When stishovite (SiO₂) (pressurized to 8 GPa) is calculated with TASK, the effective mass of electrons is 0.48 m_e. Measurements on SiO2 (amorphous) find an electron mass of 0.5 m_e (film, tunnelling effective mass, thermally grown thin oxide, Fowler-Nordheim tunnelling).
We ran WC on cubic CdS [F4̄3m] (biaxially strained by +1.2% in the (001) plane) and found that its effective mass of electrons is 0.11 m_e. As measured, unstrained CdS (P63mc) has an electron mass of 0.21 m_e (average weighted mass).
We ran PBE on fluorite CdF₂ [Fm3̄m] and found that its effective mass of electrons is 0.38 m_e. As measured, it has an electron mass of 0.4 m_e.
When tetragonal GeS₂ [I4̄2d] is calculated with LDA, the effective mass of electrons is 0.63 m_e.
When Al2PAs [P3m1] (-1.2% biaxial strain in the (11-20) plane) is calculated with r²SCAN, the effective mass of electrons is 0.32 m_e.
When MgZnO2 [P3m1] (+4.5% uniaxial strain along [0001]) is calculated with r²SCAN, the effective mass of electrons is 0.28 m_e.
We ran PBEsol on trigonal ordered In₀.₅Al₀.₅N [P3m1] and found that its effective mass of electrons is 0.14 m_e.
We ran PBEsol+D3 on cubic CsSrCl₃ [Pm3̄m] (with the lattice vectors of CsCdCl₃) and found that its effective mass of electrons is 0.52 m_e.
We ran PBEsol on zinc-blende GaP and found that its effective mass of electrons is 0.32 m_e. In experiments on it, the electron mass is 0.25 m_e (n-type, cyclotron mass, B along [100], pulsed-field cyclotron resonance).
We ran PBEsol on cubic MgO [Fm3̄m] (uniaxially strained by +1.6% along [001]) and found that its effective mass of electrons is 0.34 m_e.
When tetragonal LiBGeO₄ [I4̄] (biaxially strained by -0.8% in the (001) plane) is calculated with PBEsol, the effective mass of electrons is 0.58 m_e.
We ran PBEsol on K3AuO [Pm-3m] (-1.5% biaxial strain in the (001) plane, other dimensions held) (remark: doubtful) and found that its effective mass of electrons is 0.33 m_e.
We ran PBEsol on YGaN2 [P3m1] and found that its effective mass of electrons is 0.14 m_e.
When hexagonal KAs₄O₆Br [P6/mmm] (with the lattice vectors of KAs₄O₆Cl) is calculated with MS2, the effective mass of electrons is 0.38 m_e.
When ceria (CeO₂) [Fm3̄m] (biaxially strained by +1.5% in the (001) plane) is calculated with PBEsol (remark: doubtful), the effective mass of electrons is 3.28 m_e.
When tetragonal ordered Sc₀.₅In₀.₅N [P4̄m2] (biaxially strained by -1% in the (001) plane) is calculated with rSCAN, the effective mass of electrons is 0.28 m_e.
When otavite (CdCO3) [R-3c] is calculated with MS2, the effective mass of electrons is 0.56 m_e.
We ran GLLB-SC on NaCl-type SrTe (biaxially strained by -1.2% in the (110) plane) (remark: doubtful) and found that its effective mass of electrons is 0.36 m_e.
When SnGeO4 [Cmmm] is calculated with PBEsol, the effective mass of electrons is 0.19 m_e.
We ran LAK on CuAu-ordered Ga₀.₅Al₀.₅N (biaxially strained by +1.6% in the (001) plane) and found that its effective mass of electrons is 0.26 m_e.
We ran r²SCAN on matlockite (PbFCl) and found that its effective mass of electrons is 0.44 m_e.
We ran TPSS on magnesite (MgCO3) [R-3c] (-0.5% biaxial strain in the (0001) plane) and found that its effective mass of electrons is 1.19 m_e.
We ran PBEsol on trigonal CaCd₂As₂ [P3̄m1] (with the lattice vectors of CaZn₂As₂) and found that its effective mass of electrons is 0.07 m_e.
When monoclinic B₄PN₃ [Cm] is calculated with PBEsol, the effective mass of electrons is 0.43 m_e.
When tetragonal BAlP₂ [P4̄m2] is calculated with vdW-DF-C09, the effective mass of electrons is 0.45 m_e.
When B2NP [I-42d] (+1.5% biaxial strain in the (110) plane) is calculated with PBEsol, the effective mass of electrons is 0.34 m_e.
We ran r²SCAN on hexagonal Li₃P [P6₃/mmc] and found that its effective mass of electrons is 0.31 m_e.
We ran SCAN on tetragonal ordered Sn₀.₅Si₀.₅O₂ [I4₁md] and found that its effective mass of electrons is 0.30 m_e.
When hexagonal LiIS₃ [P6₃] is calculated with PBEsol (remark: doubtful), the effective mass of electrons is 0.68 m_e.
We ran PBEsol on 2H-AlN (biaxially strained by +1.5% in the (0001) plane) and found that its effective mass of electrons is 0.29 m_e.
When rock-salt CaSe [Fm-3m] (-3% biaxial strain in the (001) plane, other dimensions held) is calculated with PBE (remark: doubtful), the effective mass of electrons is 0.36 m_e.
When wurtzite ZnS [P6₃mc] (pressurized to 10 GPa) is calculated with PBEsol, the effective mass of electrons is 0.19 m_e. Experiment gives ZnS (P63mc) at ambient pressure an electron mass of 0.28 m_e (experimental value quoted from Madelung's 1992 compilation).